{"compound": "zinc-blende gallium antimonide", "space_group": "#216", "method": "PBE", "atomic volume [Å³/atom]": 30.0}
{"compound": "monoclinic Li₅TaO₅ (lithium tantalum oxide)", "space_group": "#12", "system": "+1.5% [100] uniaxial strain", "method": "PET-MAD-S 1.6 (machine-learned potential)", "atomic volume [Å³/atom]": 9.8}
{"compound": "trigonal Te", "space_group": "P3121", "system": "-2% uniaxial strain along [11-20]", "method": "LDA", "atomic volume [Å³/atom]": 30.6, "lab value": "unstrained Te (P3121): volume 33.99 Å³/atom (diffraction)"}
{"compound": "trigonal LaNdO₃ (lanthanum neodymium oxide)", "space_group": "#156", "system": "(0001)-plane biaxial strain: +0.5%", "method": "SevenNet-0+D3(BJ) (machine-learned potential)", "atomic volume [Å³/atom]": 15.8}
{"compound": "hexagonal hafnium diboride", "system": "(0001)-plane biaxial strain: +0.8%", "method": "LDA", "atomic volume [Å³/atom]": 9.6, "lab value": "unstrained HfB2 (P6/mmm): volume 9.90 Å³/atom (diffraction)"}
{"compound": "orthorhombic La-Co compound LaCo₅", "space_group": "#66", "system": "-2.4% [010] uniaxial strain", "method": "CHGNet 0.3.0 (machine-learned potential)", "atomic volume [Å³/atom]": 14.4, "lab value": "unstrained LaCo5 (P6/mmm): volume 14.96 Å³/atom (diffraction)"}
{"compound": "trigonal Se₇TeW₄", "space_group": "#156", "system": "(0001)-plane biaxial strain: +1.5%", "method": "PBE+D3(BJ)", "atomic volume [Å³/atom]": 20.9}
{"compound": "monoclinic HfTaC₂ (hafnium tantalum carbide)", "space_group": "#10", "method": "PBE", "atomic volume [Å³/atom]": 11.8}
{"compound": "cubic Lu₂CaS₄ (lutetium calcium sulfide)", "space_group": "#227", "method": "MACE-MPA-0 (machine-learned potential)", "atomic volume [Å³/atom]": 25.8, "lab value": "Lu2CaS4 (Pnma): volume 22.62 Å³/atom (diffraction)"}
{"compound": "trigonal As₂GaInN₄", "space_group": "#156", "method": "r2SCAN", "atomic volume [Å³/atom]": 13.8}
{"compound": "rhombohedral Al₄As₂PSb", "space_group": "#160", "system": "+1% [0001] uniaxial strain", "method": "MACE-MPA-0 (machine-learned potential)", "atomic volume [Å³/atom]": 24.1}
{"compound": "rock-salt tin monoselenide", "method": "r2SCAN", "atomic volume [Å³/atom]": 27.3, "lab value": "volume 27.27 Å³/atom (diffraction)"}